Computed values

Sr2Pt5Zn5 [Amm2] | PET-OMAD-S (machine-learned potential) | ΔH_f -0.62 eV per atom
InAlN2 [Cm] | r²SCAN (remark: doubtful: it includes the strain energy of another functional's geometry) | ΔH_f -0.78 eV per atom
gallium(II) sulfide, two-dimensional crystal | MACE-MPA-0 (machine-learned potential) | ΔH_f -0.66 eV per atom
SbBiSe2Te [R3m] | PBE+D3(BJ) | ΔH_f -0.28 eV per atom
HfTiSi2 [Cmmm] | PBE | ΔH_f -0.46 eV per atom
CdI2-type silicon disulfide | PBE+D3 (remark: doubtful: it includes the strain energy of another functional's geometry) | ΔH_f -0.66 eV per atom [observed: SiS2 (Ibam): formation enthalpy -250 kJ/mol (298 K, thermochemical tables)]
NaKTaNbO6 [R3] | LDA | ΔH_f -2.90 eV per atom
3C-aluminum nitride | LDA | ΔH_f -1.67 eV per atom [observed: AlN (hexagonal, P63mc): formation enthalpy -318.6 kJ/mol]
TaVMoC2 [R3m] | PBE | ΔH_f -0.42 eV per atom
L12 Fe3Pt [Pm-3m] | SevenNet-l3i5 (machine-learned potential) | ΔH_f -0.15 eV per atom
YGaO3 [R-3], R-3 configuration, 43% heteroatomic pairs | MACE-MPA-0 (machine-learned potential) | ΔH_f -2.68 eV per atom
SiO2 [Ima2] | r²SCAN (remark: doubtful: it includes the strain energy of another functional's geometry) | ΔH_f -3.04 eV per atom [observed: SiO2 (alpha quartz, P3121): formation enthalpy -910.7 kJ/mol (single crystal, 298.15 K)]